r²SCAN+rVV10 run on tetragonal Ac₅Se₄Si (space group I4/m) (remark: 80% if the elements aren't told apart) finished: proportion of the equilibrium particle surface occupied by the dominant facet type = 50 %
r²SCAN run on ThCo2Sn2 (space group P4/nmm) finished: total magnetic moment per atom = 0.00 μB/atom
r²SCAN+rVV10 run on tetragonal In₂SnTe (indium tin telluride) (space group I4̄2d), neutral Te vacancy defect finished: change in net magnetic moment per vacancy = 0.00 Bohr magnetons
r²SCAN run on orthorhombic LiTi₇N₈ (lithium titanium nitride) (space group Pmmm) finished: total magnetic moment per atom = 0.00 μB/atom
r²SCAN run on tetragonal Ru₂Ir intermetallic (space group I4/mmm) finished: enthalpy of formation = 0.01 eV atom⁻¹
RPBE run on SnMoO2 (space group C2/m), (001) surface finished: RPBE adsorption energy of H = -0.66 eV, RPBE adsorption energy of Cl = -0.86 eV, hydrogen adsorption energy minus chlorine adsorption energy calculated with the RPBE functional = 0.21 eV
r²SCAN run on monoclinic magnesium pyrovanadate (space group C2/c) finished: mean atomic volume = 13.3 Å³/atom [lab value: Mg2V2O7 (P-1): volume = 12.13 Å³/atom (diffraction)]
the study of doping limits (r²SCAN+rVV10, against HSE06's band edges) run on orthorhombic ScInS₃ (scandium indium sulfide) (space group Cmc2₁) finished: CBM energy minus n-type Fermi-level pinning energy = 0.19 eV, p-type doping limit relative to the valence band maximum = 0.47 eV